Simulation summary

At the PET-OMat-S (machine-learned potential) level, PtIrNi2Si2 (P3m1) shows a bulk modulus B of 167 GPa.

According to revPBE, PbZnS2 (P3m1) has a CBM effective mass of 0.46 m₀.

According to DFT-r2SCAN, Pb2NiF6 (No. 64) has a highest spin magnetic moment among all atomic sites of 1.760 μ_B.

According to PBE+D3(BJ), Au5HCl4 (No. 139) has a volume per atom of 23.8 Å3/atom.

According to PBE+D3(BJ), PtSSe (P3m1) (-1% uniaxial strain along [1-100]) has a volume per atom of 18.4 Å3/atom.

At the DFT (LDA) level, NbCo2Al (No. 123) shows a net magnetization of 0.00 μ_B/atom. When NbCo2Al (L2_1, Fm-3m) is measured, the saturation moment per atom is 0.338 μB.

At the DFT-PBEsol level, tetragonal strontium titanate (No. 140) (biaxially strained by -0.75% in the (001) plane) shows an out-of-plane strain ε⊥ for the (001) orientation of 0.541 %.

At the DFT-r2SCAN level, RbFeCl4 (P4/mmm) shows a highest spin magnetic moment among all atomic sites of 3.821 μ_B.

At the DFT-PBE level, tetragonal strontium zirconate (No. 140) (ε_[001] = +0.8%, uniaxial) shows a volume per atom of 14.3 Å3/atom. In experiments on unstrained SrZrO3 (Pnma), the volume is 13.79 Å³/atom (diffraction).

According to DFT-r2SCAN, TiSiO4 (titanium orthosilicate) (No. 109) has a calculated direct gap Eg,dir of 2.080 eV.

At the PBEsol+U level, rhombohedral bismuth ferrite shows a volume per atom of 12.1 Å3/atom. In the lab, it shows a volume of 12.46 Å³/atom (298 K, diffraction).

According to DFT-PBEsol, B2 ZrRu (No. 221) has a density of states within about 0.2 eV of the Fermi energy of 0.298 states/eV per atom and a temperature of fusion (T_fus) of 2304 K. When it is measured, the melting point is 2130 °C, or 2403 K.

At the Tersoff (force field) level, zincblende SiGe shows a Hill-averaged shear modulus GH of 56.96 GPa, a VRH Young's modulus of 140.1 GPa and a total-energy difference E − E_R-3m of -2.52 meV per atom.

According to MACE-MPA-0 (machine-learned potential), LiIn (No. 221) has a bulk modulus B of 28 GPa. Measurements on LiIn (Pm-3m) find a bulk modulus of 46 GPa (β-brass type, high-pressure phase, zero-pressure value from fit).

According to DFT-r2SCAN, zincblende germanium carbide has a volume per atom of 11.9 Å3/atom.

According to DFT-PBEsol, Eu2MgO3 (No. 71) (biaxially strained by -1.6% in the (010) plane) has a longest Eu bond length in the first coordination shell of 2.501 Å and an out-of-plane strain ε⊥ for the (010) orientation of 0.938 %.